| compound | space group | system | theory | result | measured |
|---|---|---|---|---|---|
| MoWTe4 | P-6m2, no. 187 | antimony replacing tellurium (Sb_Te) (next to 3 W), 1 in 16 | rVV10 | unit-cell edge length a 3.611 Å; unit-cell edge length c 14.00 Å; average bond length at the dopant site (3 nearest neighbors) 2.779 Å; relative change in volume per atom -1.015 % | - |
| γ-phosphorus(V) nitride | - | - | DFT-PBEsol | unit-cell edge length a 2.618 Å; cell length b 12.91 Å; unit-cell edge length c 4.410 Å | a = 2.613 Å (powder XRD, on the paper's own axes) |